First-principles data

compound, symmetry, theory, remark, result, lab value
KSrTaO4 (potassium strontium tantalum oxide), #63, HSE06, -, calculated electronic band gap 5.04 eV, -
K2NaCu3P2, R3m, HSEsol, -, calculated electronic band gap 1.67 eV, -
K2FeSiO4, #7, r2SCAN+U, -, site magnetic moment (max.) 3.33 μB; μ0M 0.00 T; E(lowest non-FM order) − E(FM) -1 meV per magnetic atom, -
thiogallate-type CdAl2Se4, -, DD-r2SCANH with spin-orbit coupling, -, calculated electronic band gap 3.64 eV, "band gap 3.07 eV (single crystal, 85 K, transmittance and reflectance)"
intermetallic Li2Ca, #191, PBE, -, atomic volume 28.9 A^3/atom, Li2Ca (Fd-3m): volume 28.94 Å³/atom (diffraction)
LiIrGe, Pnma, r2SCAN, -, density 9.53 g cm⁻³; cohesive energy 4.68 eV/atom; Fermi-level density of states 0.31 per eV per atom, -
Li3(SO4)Br, #186, PBE, -, formation energy from the elements -1.80 eV/atom, -
NdAgAs2 (neodymium silver arsenide), #62, r2SCAN, 4f moments left out, magnetic moment per atom 0.00 μB per atom, -